First-principles data

When a (010) slab of C1 O2 Rb1 (Pbam, No. 55) (5.6 Å thick film) is calculated with r²SCAN, the work function is 3.60 eV.

When the (001) surface of La2PtAs (Cmcm) (8.7 Å film) is calculated with WC, the work function is 2.53 eV.

When a (001) slab of intermetallic Ti2Au (I4/mmm, No. 139) (11.1 Å thick film) is calculated with r²SCAN, the work function is 4.20 eV.

We ran LDA on a (010) slab of Ge1 Ni2 Si1 (Pmc21, No. 26) (5.6 Å thick film) and found that its work function is 4.42 eV.

When the (100) surface of Pt2AuZn6 (C2/m) (8.1 Å film) is calculated with HSE12s, the work function is 4.35 eV.

We ran r²SCAN on the (010) surface of Al2AsSb (R-3m) (5.7 Å film) and found that its work function is 4.13 eV.

When a (100)-cut slab of intermetallic LaPtAuAl2 (slab thickness of about 9 Å, surface indexed in the ordered cell) is calculated with HSEsol, the work function is 3.96 eV.

We ran r²SCAN+rVV10 on a (001) slab of V (Im-3m, No. 229) (7.4 Å thick film) (remark: doubtful: a missing or small moment may come from starting with too little spin, or none) and found that its work function is 3.85 eV. In experiments on V (Im-3m), the work function is 4.44 eV (contact potential).

We ran HSE on a (311) slab of Cu3Au-type TiPt3 (4.7 Å thick film) and found that its work function is 4.88 eV. In experiments on TiPt3 (Pm-3m), the work function is 5.02 eV (single crystal, (111) face, ultraviolet photoelectron spectroscopy).

When a (10-10) slab of intermetallic Mg4NiAu2 (R-3m, No. 166) (6.4 Å thick film) is calculated with r²SCAN+rVV10, the work function is 3.66 eV.

We ran GAM on the (10-10) surface of SrPdIn (P-62m) (6.5 Å film) and found that its work function is 2.67 eV.

When a (100) slab of TaB2 (tantalum boride) (I41/amd, No. 141) (6.4 Å thick film) is calculated with r²SCAN+rVV10, the work function is 5.32 eV. Experimentally, TaB2 (P6/mmm) has a work function of 4.09 eV (298 K).

When the (101) surface of Mg3Au2In (P4/mmm) (9.5 Å film) is calculated with v2-sregTM, the work function is 3.93 eV.

When a (100) slab of intermetallic BaMgAg (I4/mmm, No. 139) (4.7 Å thick film) is calculated with LDA, the work function is 2.76 eV.

When a (001) film of Ni5SnAs2 (about 11 Å thick (on the ordered crystal's own axes)) is calculated with GGA-PBEsol, the work function is 4.97 eV.

We ran r²SCAN on a (101) slab of Ti4Ru5Ge (titanium ruthenium germanide) (P4/mmm, No. 123) (11.9 Å thick film) and found that its work function is 3.62 eV.

We ran SG4 on a (110) slab of intermetallic AuGa (Pnma, No. 62) (6.2 Å thick film) and found that its work function is 4.30 eV.

When the (110) surface of Si2C (P2/m) (7.7 Å film) is calculated with r²SCAN, the work function is 4.47 eV.

We ran r²SCAN+SOC on the (100) surface of La2Ru2Al (Immm) (8.0 Å film) and found that its work function is 3.10 eV.

When a (311) slab of L12 Ni3Al (5.3 Å thick film) is calculated with r²SCAN (remark: doubtful), the work function is 4.46 eV.

When a (101) slab of intermetallic V8Ru (I4/mmm, No. 139) (5.6 Å thick film) is calculated with GGA-PBEsol, the work function is 3.92 eV.

We ran r²SCAN+SOC on a (110) slab of intermetallic Sc5RhGa4 (P4/mmm, No. 123) (4.7 Å thick film) and found that its work function is 3.67 eV.

When a (100) slab of intermetallic Cu3In (I4/mmm, No. 139) (5.7 Å thick film) is calculated with r²SCAN, the work function is 4.45 eV.

When a (100) film of Zr2AlSi2 (about 8 Å thick (on the ordered crystal's own axes), with Ga for the outermost Al) is calculated with MS-PBEl, the work function is 3.99 eV.